formula & symmetry & system & theory & result & measured \\
\hline
Hf$_{7}$TiC$_{2}$N$_{2}$ & No. 25 & - & r2SCAN & length of lattice vector a 3.271 angstrom; b lattice parameter 7.608 angstrom; lattice parameter c 7.453 angstrom & - \\
K4MnCl6 & Im-3m & - & r2SCAN & length of lattice vector a 8.881 angstrom & - \\
Co$_{3}$CuAl$_{3}$ & No. 160 & mercury at the aluminum position (next to 6 Al and 6 Co), 16.7% Hg doping & PBEsol & length of lattice vector a 2.695 angstrom; lattice parameter c 42.83 angstrom; average distance from the impurity site to the 12 nearest atoms 2.737 angstrom; relative change in volume per atom 4.425 % & - \\
TlCdZrF$_{7}$ & No. 63 & - & HSE06 & length of lattice vector a 6.861 angstrom; b lattice parameter 11.24 angstrom; lattice parameter c 8.549 angstrom & a = 6.784 Å (single crystal, single-crystal X-ray diffraction, on the paper's own axes) \\
scheelite-type LuVO4 & I41/a & Ti substituting for Lu, 1 in 4 & r2SCAN & length of lattice vector a 4.895 angstrom; lattice parameter c 10.89 angstrom; average distance from the impurity site to the 8 nearest atoms 2.155 angstrom; relative change in volume per atom -3.946 % & - \\
WMoSe$_{3}$Te & No. 25 & - & r2SCAN+D3(BJ) & length of lattice vector a 3.359 angstrom; b lattice parameter 13.39 angstrom; lattice parameter c 5.810 angstrom & - \\
ZrPd$_{14}$Bi & No. 123 & - & r2SCAN & length of lattice vector a 5.667 angstrom; lattice parameter c 7.850 angstrom & - \\
Ga$_{5}$AlP$_{4}$As$_{2}$ & No. 6 & lead at the gallium position (site 3 of 5), 20% Pb doping & r2SCAN & length of lattice vector a 6.866 angstrom; b lattice parameter 3.983 angstrom; lattice parameter c 9.945 angstrom; average distance from the impurity site to the 4 nearest atoms 2.698 angstrom; relative change in volume per atom 7.415 % & - \\
Mg$_{2}$Rh$_{3}$Ge$_{2}$ & No. 166 & - & r2SCAN & length of lattice vector a 4.261 angstrom; lattice parameter c 20.96 angstrom; crystal density 7.596 g cm⁻³; mean nearest-neighbor separation 2.575 angstrom; minimum nearest-neighbour distance 2.473 angstrom & - \\
Ti$_{4}$Mo$_{5}$ & No. 69 & - & r2SCAN & length of lattice vector a 4.580 angstrom; b lattice parameter 9.434 angstrom; lattice parameter c 13.30 angstrom; crystal density 7.759 g cm⁻³; mean nearest-neighbor separation 2.643 angstrom; Ti–neighbour distance averaged over the 14 closest atoms 2.946 angstrom & - \\
LaRhSn & P-62m & - & r2SCAN & length of lattice vector a 7.522 angstrom; lattice parameter c 4.231 angstrom; crystal density 8.662 g cm⁻³; mean nearest-neighbor separation 2.922 angstrom; minimum nearest-neighbour distance 2.803 angstrom & a = 7.479, c = 4.217 Å (ZrNiAl type, X-ray powder diffraction) \\
Fe$_{4}$Co$_{3}$Ni$_{9}$ & No. 166 & molybdenum at the iron position (next to 3 Co and 9 Ni), 25% Mo doping & PBEsol & length of lattice vector a 4.967 angstrom; lattice parameter c 24.32 angstrom; average distance from the impurity site to the 12 nearest atoms 2.494 angstrom; relative change in volume per atom 2.320 % & - \\
Cd4Hg3ZnS8 & Pm & - & r2SCAN & length of lattice vector a 10.10 angstrom; b lattice parameter 4.115 angstrom; lattice parameter c 10.11 angstrom; angle β between the conventional lattice vectors a and c 109.3 ° & - \\
Ta$_{2}$MoAlN$_{2}$ & No. 129 & - & r2SCAN & length of lattice vector a 3.069 angstrom; lattice parameter c 15.52 angstrom & - \\
HfZrNbN$_{2}$ & No. 160 & - & r2SCAN & length of lattice vector a 3.191 angstrom; lattice parameter c 23.00 angstrom & - \\
Ti$_{4}$FeNi & - & film, in (110) orientation,, slab thickness of about 8 Å & PBEsol & length of lattice vector a 4.182 angstrom; b lattice parameter 9.508 angstrom; mean nearest-neighbor separation 2.430 angstrom; z$_{max}$ − z$_{min}$ of the atomic positions 6.221 angstrom & - \\
Mg2Cd3ZnTe6 & Cm & Li substituting for Mg (site 1 of 2), 25% Li & r2SCAN & length of lattice vector a 15.06 angstrom; b lattice parameter 4.496 angstrom; lattice parameter c 13.06 angstrom; average distance from the impurity site to the 4 nearest atoms 2.754 angstrom; relative change in volume per atom -1.101 % & - \\
SnGe$_{5}$ & No. 20 & gallium at the germanium position (site 2 of 4), 1/20 substitution & r2SCAN & length of lattice vector a 5.819 angstrom; b lattice parameter 17.52 angstrom; lattice parameter c 5.819 angstrom; average distance from the impurity site to the 4 nearest atoms 2.448 angstrom; relative change in volume per atom -0.056 % & - \\
FeSi$_{2}$ & No. 64 & hafnium at the iron position (site 2 of 2), 1/16 substitution & HSE06 & length of lattice vector a 9.932 angstrom; b lattice parameter 7.719 angstrom; lattice parameter c 7.735 angstrom; average distance from the impurity site to the 8 nearest atoms 2.606 angstrom; relative change in volume per atom 2.554 % & - \\
TiCu$_{2}$Al & No. 225 & magnesium at the aluminum position, 1/8 substitution & r2SCAN & length of lattice vector a 5.997 angstrom; average distance from the impurity site to the 8 nearest atoms 2.637 angstrom; relative change in volume per atom 0.818 % & - \\
Ga$_{2}$S$_{2}$Te & No. 109 & iodine at the sulfur position, 1/16 substitution & r2SCAN & length of lattice vector a 7.172 angstrom; lattice parameter c 10.39 angstrom; average distance from the impurity site to the 3 nearest atoms 2.812 angstrom; relative change in volume per atom 2.479 % & - \\
CaMgAu2 & P4/mmm & - & r2SCAN & length of lattice vector a 3.439 angstrom; lattice parameter c 6.912 angstrom & - \\
CoAlCl$_{6}$ & - & rhodium at the cobalt position in a sheet, 1/4 substitution & r2SCAN & length of lattice vector a 5.891 angstrom; z$_{max}$ − z$_{min}$ of the atomic positions 2.660 angstrom; average distance from the impurity site to the 6 nearest atoms 2.343 angstrom; areal strain based on area per atom 0.983 % & - \\
Ag$_{2}$CdSiS$_{3}$Te & No. 8 & - & HSE06 & length of lattice vector a 8.254 angstrom; b lattice parameter 7.976 angstrom; lattice parameter c 7.173 angstrom; crystal density 4.910 g cm⁻³; mean nearest-neighbor separation 2.346 angstrom; angle β between the conventional lattice vectors a and c 123.8 ° & - \\
KU2Se6 & Immm & - & PBEsol & length of lattice vector a 3.932 angstrom; b lattice parameter 5.484 angstrom; lattice parameter c 21.51 angstrom & a = 4.059, b = 5.558, c = 21.683 Å (153 K, diffraction, on the paper's own axes) \\
GeSi$_{5}$C$_{5}$Sn & No. 143 & - & r2SCAN & length of lattice vector a 5.677 angstrom; lattice parameter c 5.421 angstrom & - \\
WO3 & P-421m & - & r2SCAN & length of lattice vector a 7.564 angstrom; lattice parameter c 3.900 angstrom & - \\
CaMgHg2Al2 & C2/m & - & r2SCAN & length of lattice vector a 7.911 angstrom; b lattice parameter 4.568 angstrom; lattice parameter c 7.241 angstrom; crystal density 6.594 g cm⁻³; mean nearest-neighbor separation 2.820 angstrom; Ca–neighbour distance averaged over the 14 closest atoms 3.367 angstrom & - \\
Cs$_{2}$Al$_{2}$P$_{2}$O$_{9}$ & No. 2 & zinc at the aluminum position, 1/4 substitution & r2SCAN & length of lattice vector a 4.954 angstrom; b lattice parameter 7.228 angstrom; lattice parameter c 8.046 angstrom; average distance from the impurity site to the 4 nearest atoms 1.907 angstrom; relative change in volume per atom 0.906 % & - \\
BaSrBiSbO$_{6}$ & No. 146 & lanthanum at the barium position, 1/4 substitution & r2SCAN & length of lattice vector a 6.055 angstrom; lattice parameter c 14.50 angstrom; average distance from the impurity site to the 3 nearest atoms 2.402 angstrom; relative change in volume per atom 0.362 % & - \\
BaPdSi & No. 198 & gallium at the silicon position, 1/8 substitution & r2SCAN & length of lattice vector a 6.726 angstrom; average distance from the impurity site to the 3 nearest atoms 2.512 angstrom; relative change in volume per atom 1.029 % & - \\
Rb$_{2}$CdZn$_{2}$O$_{4}$ & No. 12 & - & HSE06 & length of lattice vector a 14.03 angstrom; b lattice parameter 3.400 angstrom; lattice parameter c 6.444 angstrom; crystal density 5.399 g cm⁻³; mean nearest-neighbor separation 2.217 angstrom; angle β between the conventional lattice vectors a and c 106.9 ° & - \\